SevenNet-0+D3(BJ) (machine-learned potential) predicts that AlGaIn2O6 (R-3) has an elastic modulus C44 of 66.68 GPa, a νH of 0.281, a polycrystalline longitudinal sound velocity of 6.210 km/s, a transverse elastic wave velocity in the polycrystal of 3.429 km/s and a Debye temperature from elastic constants of 516.0 K.

r2SCAN+rVV10 predicts that a neutral N vacancy (next to 1 Ge and 3 Si) in SnGeSi4N8 (R3m) (28-atom cell) (remark: doubtful) has a total spin moment per cell of 0.156 μB and a largest local spin magnetic moment μ_spin of 0.016 μB.

DFT-LDA predicts that the ZnMgO2 (110) surface (P4/mmm) (8.5 Å thin film) has an electron affinity χ of 3.02 eV.

DFT (PBEsol) predicts that the (001) surface of rock-salt PbTe (Fm-3m) (9.7 Å film) has an ionization energy of 4.52 eV. In the lab, PbTe (Fm-3m) shows an ionisation energy of 5 eV (photoemission threshold).

DFT (PBE) predicts that N substituting for C in Si3C2Ge (Imm2) (10% N) has a mean density of states in a window of roughly ±0.4 eV centred on EF of 0.100 states/eV per atom.

DFT (PBEsol) predicts that the beta-quicksilver (101) surface (12.5 Å thin film) has a mean density of states in a window of roughly ±0.2 eV centred on EF of 0.235 states/eV per atom.

DFT (PBE) predicts that Mg2PBr (P-6m2) has a volume per atom of 26.0 A^3/atom.

DFT-LDA predicts that tungsten mononitride (P63mc) has a volume per atom of 11.3 A^3/atom. In experiments on WN (P-6m2), the volume is 10.23 Å³/atom (diffraction).

DFT (PBE) predicts that the Ta3WO8 (010) surface (Cmmm) (10.6 Å thin film) has an E_vac − EF of 4.34 eV.

RPBE gives a free-standing 2D crystal of MoWTe4 (Cm) (1-layer) a calculated band gap of 1.11 eV.

MACE-MPA-0+D3(BJ) (machine-learned potential) predicts that SiO2 (C2221) has a volume per atom of 14.8 A^3/atom. Experiment gives it a volume of 15.08 Å³/atom (diffraction).

DFT (PBE) gives MnVBi2 (P-3m1) a net magnetization of 1.35 Bohr magnetons per atom.

PBE+D3(BJ) gives TaNbSSe3 (P3m1) an a-axis lattice constant of 3.393 Å and a lattice constant c of 12.08 Å.

r2SCAN meta-GGA predicts that substitutional Hg on the Al site in AlGaO3 (R32) (1 out of 8) has a total spin moment per cell of 1 μB and a largest local spin magnetic moment μ_spin of 0.185 μB.

PBE0 predicts that a neutral Sr vacancy in SrSe (Fm-3m) (32-atom cell) has a calculated largest Eg near the Fermi energy of 2.714 eV, a calculated E_gap (HOMO-LUMO) of 0.780 eV and a largest local spin magnetic moment μ_spin of 0.123 μB. In experiments on undoped SrSe (NaCl type, Fm-3m), the band gap is 3.81 eV (single crystal, 2 K, indirect, X conduction band to Γ valence band).

DFT (PBEsol) gives L10 PdNi a volume per atom of 12.6 A^3/atom.